{"formula": "PbNaCl3", "sg": "#6", "xc": "HISS", "calculated energy band gap [eV]": 4.81}
{"formula": "MnCo4Ga3", "sg": "R-3m", "xc": "GGA-PBEsol", "net spin moment [μB per atom]": 0.56}
{"formula": "AlCuRh2", "sg": "#139", "case": "using the Pt2CuAl cell parameters", "xc": "PBEsol+SOC", "N(E) within ~0.2 eV of E_F [states/eV per atom]": 1.069}
{"formula": "NbLiO2", "sg": "#194", "case": "-1% strain applied along the [11-20] axis", "xc": "GGA-PBEsol", "strain energy [meV/atom]": 1.226, "tension-positive uniaxial stress [GPa]": -4.201}
{"formula": "Bi2OSe2", "sg": "Cmc21", "xc": "PBEsol+D3(BJ)", "calculated energy band gap [eV]": 0.97}
{"formula": "Al2Ga3N4P", "sg": "#160", "xc": "PET-OMAD-S (machine-learned potential)", "volume [Å³/atom]": 12.4}
{"formula": "SrHfO3", "sg": "Cmcm", "case": "+3% biaxial strain in the (010) plane, other dimensions held", "xc": "r²SCAN", "ε(0)": 78.3, "observed": "unstrained SrHfO3 (Pnma): static permittivity 28 (single crystal)"}
{"formula": "α-MoTe2", "case": "+2% strain applied along the [0001] axis", "xc": "rVV10", "remark": "doubtful", "c-axis phonon thermal conductivity κ_ph at T = 300 K [W m⁻¹ K⁻¹]": 1.527, "observed": "unstrained MoTe2 (P63/mmc): thermal conductivity 2.5 W/(m K) (single crystal, along c, 300 K, TDTR)"}
{"formula": "InBa2PO6", "sg": "#225", "case": "+0.75% equibiaxial strain in (001)", "xc": "r²SCAN", "strain energy [meV/atom]": 1.196, "mean in-plane stress (negative in compression) [GPa]": 2.030}
{"formula": "NbInMg2O6", "sg": "#146", "xc": "GGA-PBEsol", "m_h* (harmonic average over directions) [m₀]": 1.827}
{"formula": "BaZrPt", "sg": "P4/nmm", "xc": "MACE-MPA-0 (machine-learned potential)", "remark": "without LO-TO splitting", "ω_max(Γ) [cm⁻¹]": 176}
{"formula": "Cd2Ba", "sg": "#191", "xc": "r²SCAN", "remark": "doubtful: it relaxed to a cell whose proportions differ from the given one's by over 8%", "Debye temperature from elastic constants [K]": 129.8}